Simulation summary

According to PET-OMAD-S (machine-learned potential), an arsenic atom occupying a tellurium lattice site in ordered Cd<sub>0.8</sub>Hg<sub>0.2</sub>Se<sub>0.2</sub>Te<sub>0.8</sub> in I-4, no. 82 (1-in-12 replacement) has a substitution energy E<sub>sub</sub> of 1.0 eV. According to BEEF-vdW, a neutral cobalt-on-tin antisite defect in SnCoLa<sub>5</sub> in P4/mmm, no. 123 (supercell size: 28 atoms) has a D(E) averaged from about 0.4 eV below to about 0.4 eV above E<sub>F</sub> of 1.378 states/eV per atom. According to r²SCAN+SOC, PdPtMg<sub>4</sub>Ge<sub>2</sub>(11-20) surface in P-6m2, no. 187 (film thickness 4.4 Å) has a calculated bandgap energy of 0.0 eV. At the DFT-PBEsol level, Ag substituting for Cu in LuCu6O8 in Fm-3m (16.7% Ag) shows a D(E) averaged from about 0.4 eV below to about 0.4 eV above E<sub>F</sub> of 0.452 states/eV per atom. At the DFT-HSE06 level, a tellurium atom occupying a sulfur lattice site in ordered Cd<sub>0.5</sub>Hg<sub>0.5</sub>S<sub>0.25</sub>Se<sub>0.75</sub> in Pm, no. 6 (1-in-4 replacement) shows a calculated largest E<sub>g</sub> near the Fermi energy of 0.619 eV and a calculated gap between the highest occupied and lowest unoccupied levels of 0.619 eV. At the r²SCAN+D3(BJ) level, Nb2S in P4/nmm shows a mean atomic volume of 17 A^3/atom. According to DFT-HSE06, TaMoRuCo4Rh in Amm2, no. 38 has a ΔH<sub>f</sub> of 0.2 eV/atom. According to optB88-vdW, a tantalum atom occupying a titanium lattice site in Au<sub>3</sub>Ni<sub>2</sub>Ti<sub>3</sub> in P-62m, no. 189 (1-in-9 replacement) (remark: doubtful: it includes the strain energy of another functional's geometry) has a substitution energy E<sub>sub</sub> of 0.9 eV. At the DFT-PBEsol level, a (100) film of BeTl2SiTe4 (about 8 Å thick (on the ordered crystal's own axes), with S for the outermost Te) shows an electron affinity (EA) of 5.1 eV. According to LAK, SnCa<sub>2</sub>Te<sub>3</sub> in P-3m1, no. 164 (remark: doubtful: it includes the strain energy of another functional's geometry) has a ΔH<sub>f</sub> of -1.2 eV/atom. According to DFT-r2SCAN, the neutral calcium vacancy (16-fold site) in Pt<sub>6</sub>Ca<sub>3</sub>B<sub>2</sub>Si in C2/m, no. 12 (supercell size: 36 atoms, reference: pure elements) has a defect formation energy of 2.1 eV. At the DFT-HSE06 level, the neutral tellurium vacancy (next to 1 Ga and 2 In) in ordered In<sub>0.5</sub>Ga<sub>1.5</sub>Se<sub>2</sub>Te in Cm, no. 8 (supercell size: 30 atoms, reference: pure elements) (remark: doubtful: it includes the strain energy of another functional's geometry) shows a defect formation energy of 1.6 eV. According to DFT-PBEsol, the neutral hydrogen interstitial in SrBPO<sub>5</sub> in P3<sub>1</sub>21, no. 152 (supercell size: 24 atoms) (remark: doubtful: differences from other cells or methods may come from unequal k-meshes, smearings or other settings) has a maximum site-projected spin moment of 0.637 Bohr magnetons. At the DFT (LDA) level, a neutral nitrogen-on-carbon antisite defect in NaHCN<sub>2</sub> in Pbcm, no. 57 (supercell size: 40 atoms) shows a total magnetization of the cell of 1 Bohr magnetons and a maximum site-projected spin moment of 0.580 Bohr magnetons. According to r²SCAN+D3(BJ), Cu<sub>2</sub>SrSe<sub>2</sub>(11-20) surface in P-3m1, no. 164 (film thickness 10.3 Å) has an electron affinity (EA) of 2.5 eV. According to r²SCAN+rVV10, an antimony atom occupying a nickel lattice site in LiNbO3-type TiNiO<sub>3</sub> (1-in-8 replacement) (remark: not the ground state) has a total magnetization of the cell of 13 Bohr magnetons and a maximum site-projected spin moment of 1.627 Bohr magnetons. At the DFT-PBEsol level, GaZn<sub>2</sub>Sc<sub>3</sub>(11-20) surface in P-3m1, no. 164 (film thickness 9.3 Å) shows a D(E) averaged from about 0.2 eV below to about 0.2 eV above E<sub>F</sub> of 1.067 states/eV per atom. At the OFR2 level, PtRu<sub>6</sub>Nb<sub>5</sub> in Immm, no. 71 shows a D(E) averaged from about 0.4 eV below to about 0.4 eV above E<sub>F</sub> of 0.740 states/eV per atom. At the DFT-PBEsol level, Mo<sub>2</sub>Ta<sub>2</sub>CN(10-10) surface in P-3m1, no. 164 (film thickness 13.4 Å) shows a work function φ of 3.9 eV. According to r²SCAN+SOC, AlZn<sub>2</sub>PtY<sub>4</sub>(11-20) surface in R-3m, no. 166 (film thickness 12.4 Å) has a work function φ of 3.6 eV. At the DFT-PBEsol level, a silver atom occupying a copper lattice site (site 2 of 4) in ordered Sr<sub>0.25</sub>Ca<sub>0.75</sub>Cu in P3m1, no. 156 (1-in-16 replacement) shows a substitution energy E<sub>sub</sub> of -0.1 eV. At the r²SCAN+SOC level, a neutral Al vacancy in CaIrGaAl in R3m (52-atom cell, from the pure elements) shows a defect formation energy of 2.5 eV. At the DFT (LDA) level, AlLaS<sub>3</sub> in R-3c, no. 167 shows a mean atomic volume of 19 A^3/atom. At the DFT-PBEsol level, ordered In<sub>0.2</sub>Ga<sub>0.8</sub>P<sub>0.2</sub>As<sub>0.8</sub> in R3m, no. 160 shows a lowest ω<sub>opt</sub>(Γ) (< 0 if imaginary) of 36.95 cm⁻¹. According to HISS, a tin atom occupying an aluminum lattice site (next to 6 Al and 6 Cu) in Al<sub>4</sub>Cu<sub>3</sub> in R-3m, no. 166 (2.78% Sn doping) has a D(E) averaged from about 0.4 eV below to about 0.4 eV above E<sub>F</sub> of 0.249 states/eV per atom. According to DFT-HSE06, ZnPd<sub>3</sub>Mg<sub>2</sub>(110) surface in P4/mmm, no. 123 (film thickness 4.2 Å) has a D(E) averaged from about 0.2 eV below to about 0.2 eV above E<sub>F</sub> of 0.265 states/eV per atom. At the vdW-DF3-opt1 level, the (100) surface of ScIn3AlN5 in Imm2 (6.9 Å film) shows a calculated bandgap energy of 0.6 eV. At the PBEsol+D3(BJ) level, LuAlH5F in I4mm shows a mean atomic volume of 13 A^3/atom. At the N12 level, a neutral indium-on-gallium antisite defect (site 1 of 2) in ordered In<sub>0.5</sub>Ga<sub>0.5</sub>N in Cc, no. 9 (supercell size: 32 atoms, reference: pure elements) (remark: doubtful: it includes the strain energy of another functional's geometry) shows a defect formation energy of 1.2 eV. At the DFT (LDA) level, Zn<sub>5</sub>ScMg<sub>4</sub>(110) surface in P4/mmm, no. 123 (film thickness 9.2 Å) (remark: doubtful: the cells may differ in a second way, such as a distortion that only some of them made, so their differences needn't come from the stated change) shows a D(E) averaged from about 0.2 eV below to about 0.2 eV above E<sub>F</sub> of 0.490 states/eV per atom. At the DFT-r2SCAN level, SnCd<sub>2</sub>O<sub>4</sub> in Pbam, no. 55 shows a unit-cell edge length a of 5.587 angstrom, a lattice parameter b of 9.935 angstrom and a unit-cell parameter c of 3.200 angstrom. Experimentally, it has a = 5.546, b = 9.888, c = 3.193 Å (diffraction, on the paper's own axes). According to WC, PdTa(101) surface in P4/mmm, no. 123 (film thickness 11.5 Å) (remark: doubtful: it includes the strain energy of another functional's geometry) has an E<sub>surf</sub> of 2.4 J/m².